First-principles data

When ZnSnO3 (R-3) is measured, the band gap is 3.7 eV (powder, optical absorption). According to evGW@r2SCAN, ilmenite-type ZnSnO3 (R-3) has a calculated largest eigenvalue gap in the neighborhood of the Fermi level of 3.892 eV and a calculated occupied-unoccupied gap of 3.892 eV. According to HSE, a neutral nitrogen vacancy in Ca₂NCl (calcium nitride chloride) (P6₃/mmc, No. 194) (32-atom supercell) has a calculated largest eigenvalue gap in the neighborhood of the Fermi level of 1.872 eV and a calculated occupied-unoccupied gap of 0.000 eV. According to HSE, a neutral In-on-Ge antisite in CdIn2GeO6 (R3) (40-atom cell) has a calculated largest eigenvalue gap in the neighborhood of the Fermi level of 2.459 eV, a calculated occupied-unoccupied gap of 0.000 eV, a total spin moment ms of the cell of 1 Bohr magnetons and a maximum spin magnetic moment on a single atom of 0.116 Bohr magnetons. According to GGA-PBEsol, a neutral selenium vacancy (next to 4 Zn) in Cd₃Zn₅S₅Se₃ (P1, No. 1) (32-atom supercell) has a calculated largest eigenvalue gap in the neighborhood of the Fermi level of 1.342 eV and a calculated occupied-unoccupied gap of 1.342 eV. As measured, CdGeAs2 (I-42d) has a band gap of 0.53 eV (0 K). According to vdW-DF3-opt1, chalcopyrite cadmium germanium arsenide (I4̄2d, No. 122) has a calculated largest eigenvalue gap in the neighborhood of the Fermi level of 0.229 eV and a calculated occupied-unoccupied gap of 0.229 eV. According to HSE, a neutral boron vacancy (site 2 of 4) in B₆N₅P (Pmm2, No. 25) (48-atom supercell) has a calculated largest eigenvalue gap in the neighborhood of the Fermi level of 0.749 eV and a calculated occupied-unoccupied gap of 0.000 eV. According to DD-RSH-CAM, magnesium-site tin in α-magnesium sesquicarbide (on 1 of 12 sublattice sites) has a calculated largest eigenvalue gap in the neighborhood of the Fermi level of 2.620 eV and a calculated occupied-unoccupied gap of 2.620 eV. According to HSE, gadolinium-site lutetium in RbGd₂CuS₄ (Cmcm, No. 63) (doped with 12.5% lutetium) has a calculated largest eigenvalue gap in the neighborhood of the Fermi level of 1.633 eV, a calculated occupied-unoccupied gap of 1.633 eV, a total spin moment ms of the cell of 49 Bohr magnetons and a maximum spin magnetic moment on a single atom of 7.008 Bohr magnetons.